{"compound": "C5H10ErNO8", "space_group": "P21", "method": "r2SCAN+rVV10", "volume [Å³/atom]": 8.8, "expt.": "volume 9.14 Å³/atom (290 K, diffraction)"}
{"compound": "Eu4KS5", "space_group": "C2/m", "method": "r2SCAN+rVV10", "volume [Å³/atom]": 25.7}
{"compound": "Y2SiCl2", "space_group": "R-3m", "method": "r2SCAN+rVV10", "volume [Å³/atom]": 26.1}
{"compound": "PuCaRa2O6", "space_group": "C2/m", "method": "r2SCAN", "volume [Å³/atom]": 16.7}
{"compound": "CuCaSrTe3", "space_group": "Cmcm", "method": "r2SCAN+rVV10", "volume [Å³/atom]": 29.8}
{"compound": "Sc2NbCo5B2", "space_group": "P4/mbm", "method": "r2SCAN", "volume [Å³/atom]": 11.7}
{"compound": "Ca2SnBi5", "space_group": "Imm2", "method": "r2SCAN+rVV10", "volume [Å³/atom]": 29.8}
{"compound": "AlPdCaGe2", "space_group": "I-4m2", "method": "r2SCAN", "volume [Å³/atom]": 18.7}
{"compound": "MoTiZr", "space_group": "Imma", "method": "r2SCAN", "volume [Å³/atom]": 18.5}
{"compound": "Sn2Hf6As", "space_group": "P-62m", "method": "r2SCAN", "volume [Å³/atom]": 21.0}
{"compound": "In5AgMg6", "space_group": "Cmmm", "method": "r2SCAN", "volume [Å³/atom]": 21.9}
{"compound": "Cu2PS3", "space_group": "Imm2", "method": "r2SCAN", "volume [Å³/atom]": 17.3}
{"compound": "BiGa2BO6", "space_group": "C2/c", "method": "r2SCAN", "volume [Å³/atom]": 12.1}
{"compound": "CdPdGd", "space_group": "P-62m", "method": "r2SCAN", "volume [Å³/atom]": 22.0, "expt.": "volume 21.67 Å³/atom (diffraction)"}
{"compound": "V4O3F5", "space_group": "Cm", "method": "r2SCAN+U", "volume [Å³/atom]": 11.3}
{"compound": "Au3Sr2Ge", "space_group": "Pmm2", "method": "r2SCAN", "volume [Å³/atom]": 25.0}
{"compound": "LaCa3S4", "space_group": "Cmmm", "method": "r2SCAN", "volume [Å³/atom]": 23.7}
{"compound": "PuBaF6", "space_group": "R-3m", "method": "r2SCAN+U", "volume [Å³/atom]": 26.9}
{"compound": "Fe2CaAsP", "space_group": "I4mm", "method": "r2SCAN", "volume [Å³/atom]": 17.4}
{"compound": "AuCa2Ge3", "space_group": "Fmmm", "method": "r2SCAN", "volume [Å³/atom]": 22.6}
{"compound": "C2H9Ag2N2S3Sb", "space_group": "Pc", "method": "r2SCAN+rVV10", "volume [Å³/atom]": 12.3, "expt.": "volume 12.58 Å³/atom (293 K, diffraction)"}
{"compound": "FeCuNa2F7", "space_group": "Cc", "method": "r2SCAN+U", "volume [Å³/atom]": 12.5, "expt.": "FeCuNa2F7 (C2/c): volume 12.72 Å³/atom (293 K, diffraction)"}
{"compound": "PuBa2LiO6", "space_group": "Fm-3m", "method": "r2SCAN+U", "volume [Å³/atom]": 14.5}
{"compound": "IrZrAs", "space_group": "Imm2", "method": "r2SCAN", "volume [Å³/atom]": 17.4}